Calculated properties

[HSE06] rhombohedral Sn₄CdSeTe₄ [R3m]: theoretical direct band gap = 0.412 eV
[r2SCANh] B4NP2As [Pm]: theoretical direct band gap = 1.001 eV
[mBEEF] chalcopyrite CdSiAs2 [I-42d]: theoretical direct band gap = 1.173 eV [experiment: band gap 1.55 eV]
[HSE06] orthorhombic GeTiO₄ [Cmmm]: theoretical direct band gap = 2.878 eV
[PBEsol] rhombohedral Ag₃AuS₂ [R3̄m]: theoretical direct band gap = 1.693 eV
[r2SCANh] rhombohedral aluminium trichloride (AlCl₃) [R3̄], external pressure of 3 GPa: theoretical direct band gap = 6.945 eV
[RS-DDH] cubic argon (Ar) [Pm3̄n], external pressure of 3 GPa: theoretical direct band gap = 13.41 eV [experiment: Ar (Fm-3m) at ambient pressure: band gap 14.15 eV]
[HSE06] orthorhombic Cs₂Ag₂TiTe₄ [C222]: theoretical direct band gap = 2.019 eV
[HSE06] orthorhombic InGa₂Sb₃ [Imm2]: theoretical direct band gap = 0.534 eV
[HSE06] rhombohedral ordered CaS₀.₅Se₀.₅ [R3̄m], -0.75% [0001] uniaxial strain: theoretical direct band gap = 4.018 eV
[HSE06] rhombohedral C3S, (101̄0) biaxial strain, ε = -1.2%: theoretical direct band gap = 4.811 eV
[DD-RSH-CAM] rhombohedral CB₄Cl₆O [R3m]: theoretical direct band gap = 7.544 eV